Simulation summary

- YTa3N6 (No. 14): r2SCAN volume 12.3 Å³ per atom
- Na4MgWO6(10-1) surface (No. 12): r²SCAN+rVV10 surface energy 0.93 J/m²
- NiAuSn2Bi4 (C2/m): r²SCAN+rVV10 density 9.98 g/cm³, energy above competing phases 26 meV/atom, cohesive energy 3.31 eV/atom, states at Fermi level 0.31 per eV per atom
- CaCO3 (No. 4): r2SCAN volume 11.6 Å³ per atom [experiment: CaCO3 (R-3c): volume 12.29 Å³/atom (298 K, diffraction)]